First-principles data

CaY₂Te₂Se₂ (P2/m, monoclinic), arsenic incorporated on the selenium sublattice (As_Se), substituted fraction x = 1/8; r2SCAN (remark: doubtful); theoretical largest gap near EF 0.625 eV
SnGeSb2Te5 (Cm), (010) surface, 9.3 Å film; PET-OMat-S (machine-learned potential); surface energy γ 0.14 J m-2
diamond-cubic germanium (111) surface, 10.0 Å layer with hydrogen surface passivation; HSE03; conduction band minimum below the vacuum level 3.91 eV
ordered K₀.₅Na₀.₅NbO₃ (R3, rhombohedral); SevenNet-l3i5 (machine-learned potential); formation energy -2.42 eV atom⁻¹
ordered Hf₀.₂₅Zr₀.₂₅Ti₀.₅Si₂ (Cm, monoclinic), niobium incorporated on the titanium sublattice (Nb_Ti), substituted fraction x = 1/4; MACE-MPA-0 (machine-learned potential); energy of substitution 0.41 eV
TaWN₂ (Pmm2, orthorhombic), neutral tantalum-on-tungsten antisite (Ta_W), supercell size: 32 atoms; r2SCAN; average outward movement of the atoms coordinating the defect site 0.001 Å; displacement d_max of the most displaced host atom 0.018 Å
Na₄AgCl₅ (C2/m, monoclinic), selenium incorporated on the chlorine sublattice (Se_Cl) (site 3 of 3), substituted fraction x = 1/15; r2SCAN; theoretical largest gap near EF 2.562 eV; theoretical HOMO-LUMO gap 0.402 eV
ordered GaSe₀.₂₅S₀.₇₅ (Cm, monoclinic), freestanding sheet, 3L; r²SCAN+D3(BJ) (remark: doubtful); conduction band minimum below the vacuum level 3.86 eV
Ti₂WSi₆ (C222, orthorhombic); PBEsol; theoretical band gap 0.00 eV
ordered BiSbSe₀.₅Te₂.₅, freestanding sheet; PBE; conduction band minimum below the vacuum level 4.51 eV
Ga₂AlPAs₂ (P3m1, trigonal); PBE; electron effective mass m* 0.07 m_0
ordered Al₀.₅Ga₀.₅N (112̄0) surface (P3m1, trigonal), 6.3 Å slab; PBE0@PBE; theoretical Eg^dir 4.257 eV
calcium hydride bromide (CaHBr) (P4/nmm, tetragonal), freestanding sheet, 3L; LDA; ionization potential (IP) 6.81 eV
ordered Ga₀.₈Al₀.₂P₀.₂As₀.₈ (Cm, monoclinic), neutral gallium monovacancy (V_Ga) (site 1 of 4), 30 atoms per supercell, pure elements as reference; r2SCAN (remark: doubtful: it includes the strain energy of another functional's geometry); defect formation enthalpy ΔHf 4.06 eV
MgCd2S2Se (P3m1), (11-20) surface, 8.4 Å film; HSE06@PBE; theoretical band gap 2.84 eV
ordered Sc₀.₅In₀.₅N, thin film exposing the (110) face, parent-cubic {100} orientation, thickness of about 9 Å, with replacement of the outermost scandium by gallium; PBEsol (remark: doubtful); work function 4.61 eV
RuNi₂Si₆ (Immm, orthorhombic), neutral silicon-on-nickel antisite (Si_Ni), 36 atoms per supercell, pure elements as reference; PBEsol; defect formation enthalpy ΔHf 2.38 eV
InGaZnO4 (R3m), (11-20) surface, 6.7 Å film; r2SCAN; ionization potential (IP) 6.51 eV
TiNiSi₂ (Pmmn, orthorhombic); PBEsol; theoretical band gap 0.00 eV
HgZn2SeTe2 (Imm2); PBEsol (remark: doubtful: the gap is so narrow that the bands may be inverted); direction-averaged hole mass mh (harmonic mean) 0.070 m_0
ordered W₀.₂₅Mo₀.₇₅N (P3̄m1, trigonal), neutral tungsten monovacancy (V_W), 32 atoms per supercell, pure elements as reference; PET-OMAD-S (machine-learned potential); defect formation enthalpy ΔHf -0.81 eV
2H-PbI2 (P-3m1), Ga substituting for Pb, under -0.75% of biaxial strain in the (0001) plane, 1 in 9; PBEsol+D3(BJ); net spin magnetization integrated over the cell 0.942 μB; largest single-site spin moment (m_max) 0.293 μB
ordered Sc₀.₅Ga₀.₂₅Al₀.₂₅N (P4/mmm, tetragonal); PBEsol (remark: doubtful); εs 87.9
Pb₆S₃SeTe₂ (110) surface (P2/m, monoclinic), 11.5 Å slab; r2SCAN; theoretical Eg^dir 0.739 eV
Ca₈Bi₄SO (Cmmm, orthorhombic); PBEsol+D3(BJ); B0 51 GPa
gallium monosulfide (GaS) (P6̄m2, hexagonal), freestanding sheet, 3L; r²SCAN+D3(BJ); ionization potential (IP) 6.07 eV [expt.: GaS (P63/mmc): ionisation energy 6.5 eV (ultraviolet photoemission in ultrahigh vacuum)]
α-quartz silicon(IV) oxide (0001) surface, 7.4 Å slab; PBEsol+D3(BJ); ionization potential (IP) 8.47 eV [expt.: SiO2 (amorphous): ionisation energy 9.4 eV]
SnSSe (P3̄m1, trigonal), freestanding sheet, 2L; PBE+D3(BJ) (remark: doubtful); ionization potential (IP) 6.34 eV
Ga6As5Sb (R3); PET-OMAD-S (machine-learned potential); formation energy -0.27 eV atom⁻¹
NiTi2, (111) film, about 10 Å thick, with W for the outermost Ti; SCAN; N(E) within ~0.2 eV of EF 1.082 states/eV per atom
ordered LiTa₀.₅Nb₀.₅O₃ (R3̄, rhombohedral); PBE; θD from elastic constants 609.6 K
ordered K₀.₅Na₀.₅AgSe (Cm, monoclinic); SevenNet-0 (machine-learned potential); B0 16 GPa